Calculated properties

Ni3AgCuGa3 [Pmm2] (at 4 GPa) was studied in PET-MAD-S 1.6 (machine-learned potential), where its mean atomic volume equals 12.6 Å^3/atom.
Within r2SCAN+SOC, ZrAu$_3$NaTe$_4$ [P-42m] (-3.6% equibiaxial strain in (100)) is found to have a mean atomic volume of 29.4 Å^3/atom.
MoSi2-type PdTi$_2$ [I4/mmm] (uniaxially strained by +1.5% along [001]) was studied in r²SCAN, where its mean atomic volume equals 16.0 Å^3/atom. Experiment gives unstrained PdTi2 (I4/mmm) a volume of 16.00 Å³/atom (diffraction).
Within HSE06, B$_2$PSb [R3m] is found to have a mean atomic volume of 14.7 Å^3/atom.
MnPbC$_2$O$_6$ [R-3m] was studied in SevenNet-l3i5 (machine-learned potential), where its mean atomic volume equals 12.9 Å^3/atom.
Within rev-vdW-DF2, VW$_2$S$_4$Se$_2$ [P3m1] (without spin polarization) is found to have a mean atomic volume of 19.1 Å^3/atom.
Within r²SCAN, NpIn3 [Pm-3m] is found to have a mean atomic volume of 24.8 Å^3/atom.
Within HSE06+D3(BJ), C$_{10}$H$_{10}$Br$_2$N$_2$ [P-1] is found to have a mean atomic volume of 11.6 Å^3/atom.